DFT results

Mo2TiS3Se3 (R3), on the lattice of Zr2TiS3Se3 / DFT (LDA) / net magnetization: 0.00 μ_B/atom
rock-salt CdS (Fm-3m), +4.5% uniaxial strain along [001] / DFT (PBEsol) (remark: without LO-TO splitting) / highest phonon wavenumber at q = 0 (without LO–TO splitting): 168 1/cm [experiment: CdS (F-43m): highest zone-centre phonon 246 cm⁻¹ (film, 4.1 nm, 100 K, in situ resonant Raman)]
La2AlSi2 (Immm), on the lattice of La2InSi2 / hybrid DFT (HSE06) / near-Fermi-level density of states (DOS, window half-width ≈ 0.2 eV): 0.586 states/eV per atom
RuAsSe (P21/c) / hybrid DFT (HSE06) / theoretical bandgap: 1.24 eV
Ir4NiSi2 (R-3m), +3% biaxial strain in the (0001) plane / DFT (r2SCAN) / lattice parameter a: 4.176 Å / lattice parameter c: 19.53 Å / crystallographic density Dx: 14.93 g cm⁻³ / average nearest-neighbor distance: 2.419 Å / shortest center-to-vertex distance in the Ni coordination polyhedron: 2.442 Å / largest Ni–ligand distance in the first coordination shell: 2.539 Å
LuTiNO2 (I2_12_12_1) / DFT (PBEsol) (remark: without LO-TO splitting) / highest phonon wavenumber at q = 0 (without LO–TO splitting): 869 1/cm
MgZn3S3Te (Pmn2_1) / r2SCAN+D4 / electron effective mass m*: 0.20 m_e
CdIn2SnO6 (R-3) / TM / E_f: -1.59 eV per atom
AsP5 (Cm) / rev-vdW-DF2 / lowest optical phonon frequency at Γ (imaginary shown as negative): 87.19 1/cm / Tr(κL)/3 at room temperature: 14.06 W/(m K) / isotopically pure lattice thermal conductivity κ_pure at room temperature, averaged over x, y and z: 14.06 W/(m K)
LiZrPdGa (F-43m) / DFT (r2SCAN) / electron effective mass m*: 1.14 m_e
Li2Al (C2/m) / rVV10 / theoretical bandgap: 0.00 eV
Sc4HfCu (P4/mmm) / DFT (PBEsol) / room-temperature resistivity: 88.0 μΩ·cm
Y2Pt3Si (R-3m), on the lattice of Y2Rh3Si / hybrid DFT (HSE06) / near-Fermi-level density of states (DOS, window half-width ≈ 0.2 eV): 0.333 states/eV per atom
ordered Hg0.5Mg0.5Se (Pmc2_1), +1.2% biaxial strain in the (001) plane / hybrid DFT (HSE06) (remark: without LO-TO splitting) / highest phonon wavenumber at q = 0 (without LO–TO splitting): 273 1/cm
MgZnO2 (Pmn21), +1.6% biaxial strain in the (001) plane / optPBE-vdW / theoretical bandgap: 1.84 eV [experiment: Mg0.5Zn0.5O (alloy): band gap 4.5 eV (film, metastable solid solution)]
TaMo2S5Se (P3m1) / rVV10 / near-Fermi-level density of states (DOS, window half-width ≈ 0.2 eV): 0.292 states/eV per atom